Ge2PbSi5 (Pmm2, no. 25), -1.2% uniaxial strain parallel to [001] by r2SCAN => cell volume per atom 23 Å³ per atom
LaLuAl2O6 (P-3m1), at 10 GPa by PBEsol => cell volume per atom 12 Å³ per atom
manganese tin germanide Mn16SnGe (C2/m, no. 12), under uniaxial strain of +3.6% in the [010] direction, other dimensions fixed by PBEsol (remark: doubtful: the average over energy may be far from the value at the Fermi level itself, and can even change the other way) => DOS near EF (about ±0.4 eV) 1.248 states/eV per atom
Ir6NiRu (Cmmm), +2.4% biaxial strain in the (001) plane by r2SCAN => lattice parameter a 5.518 Å, b lattice parameter 7.798 Å, c lattice constant 5.309 Å, crystallographic density Dx 19.09 g/cm^3, mean nearest-neighbour (NN) spacing 2.648 Å, smallest first-neighbour distance of ruthenium 2.655 Å
WRu3NiSi5 (P4mm) by HSE06 => ΔEf -0.5 eV per atom
As2KORbSc2 (I4mm, no. 107) by SevenNet-l3i5 (machine-learned potential) => Voigt–Reuss–Hill shear modulus 21.49 GPa, isotropic Young's modulus in the Voigt–Reuss–Hill (VRH) scheme 53.44 GPa, second-order elastic constant C11 101.2 GPa, second-order elastic constant C12 35.53 GPa, second-order elastic constant C13 14.26 GPa, second-order elastic constant C33 34.37 GPa
Hf5S6Te4 (P3m1, no. 156) by r2SCAN+D3(BJ) => lattice parameter a 3.749 Å, c lattice constant 31.37 Å, crystallographic density Dx 6.937 g/cm^3, mean nearest-neighbour (NN) spacing 2.626 Å
Cl4Cs2O2U (C2/m, no. 12), under biaxial strain of +3% in the (010) plane by r2SCAN+SOC => cell volume per atom 31 Å³ per atom; vs expt.: unstrained Cl4Cs2O2U (C2/m): volume 28.58 Å³/atom (100 K, diffraction)
Mg5S2SeTe2 (Cm) by HSE06 => theoretical band-gap energy 2.7 eV
Cl2FLa (R3m, no. 160), +0.5% uniaxial strain parallel to [1-100] by LDA => theoretical band-gap energy 4.1 eV
MgTiAg4 (Cmmm), -0.75% uniaxial strain along [100] by r2SCAN+SOC => DOS near EF (about ±0.2 eV) 0.433 states/eV per atom
CaMnZnF6 (P312) by r2SCAN => magnetization M 0.6 μB/atom